Computed values

Task: estimate the r2SCAN meta-GGA result for ThMg(001) surface [#129].
Answer: work function φ 3.35 eV

Q: What does r2SCAN meta-GGA give for Ga11S16(110) surface [#115]?
A: The surface formation energy is 0.22 J/m².

Task: estimate the r2SCAN meta-GGA result for BaAu3Zn2 [#63].
Answer: cell volume per atom 21.7 Å³/atom

Task: estimate the r2SCAN meta-GGA result for Zr3Tc2Zn [#123].
Answer: electrical resistivity due to phonon scattering at 300 K in the direction of highest conductivity, calculated with r²SCAN 19.02 uOhm cm

Q: What does HSE06 hybrid DFT give for LiBO2 [#122]?
A: The calculated min. direct gap is 9.30 eV, the mass density is 2.91 g/cm^3 and the energy above the convex hull of competing phases is -19 meV/atom.
In the lab, LiBO2 (P21/c) shows an optical gap of 7.56 eV (vacuum-UV transmission cutoff) and a density of 2.18 g/cm³.

Q: What does r2SCAN+rVV10 give for BaNd2S4 [I-42d] (remark: 4f moments left out)?
A: The magnetization M is 0.00 μ_B/atom.

Task: estimate the r2SCAN+U with independent particles and r2SCAN+U's gap, where absorption reaches 1 per μm result for Sr3Cr2O7 [#139] (remark: 0.40 eV above the gap).
Answer: photon energy at α = 1 × 10⁴ cm⁻¹ 1.07 eV

Task: estimate the revTPSS result for Y4Ni3Ge [Pmm2].
Answer: calculated VBM–CBM gap 0.00 eV

Task: estimate the HSE06 hybrid DFT result for huebnerite MnWO4.
Answer: calculated min. direct gap 3.23 eV and calculated band gap including spin-orbit coupling 3.12 eV

Task: estimate the r2SCAN+rVV10 result for hawleyite (CdS).
Answer: lattice thermal conductivity along the a axis at 300 K from the Boltzmann transport equation with r2SCAN 12.69 W/(m K), component of the lattice thermal conductivity tensor along b at 300 K (DFT-r2SCAN, BTE) 12.69 W/(m K), c-axis lattice thermal conductivity at 300 K from the Boltzmann transport equation with r2SCAN 12.69 W/(m K), phonon mean free path at which the normalized cumulative κ_L reaches 0.5 (BTE with r2SCAN, T = 300 K) 132.2 nm, lattice contribution to the thermal conductivity at 300 K (directional average, single isotope per element, r2SCAN + BTE) 13.35 W/(m K) and relative weight of four-phonon processes in the scattering of heat-conducting phonons at 300 K (r2SCAN Boltzmann transport) 36.0 %
Experimentally, CdS (P63mc) has a thermal conductivity of 20 W/(m K) (along c, 300 K). Experimentally, CdS (greenockite, P63mc) has a thermal conductivity of 14 W/(m K) (in the basal plane).

Q: What does HSE06 hybrid DFT give for SrNb2O3(PO4)2 [#167]?
A: The cell volume per atom is 13.4 Å³/atom.

Task: estimate the r2SCANh result for LiTaO2 [#194].
Answer: calculated min. direct gap 2.69 eV, calculated band gap including spin-orbit coupling 2.46 eV, mass density 9.69 g/cm^3 and energy above the convex hull of competing phases -34 meV/atom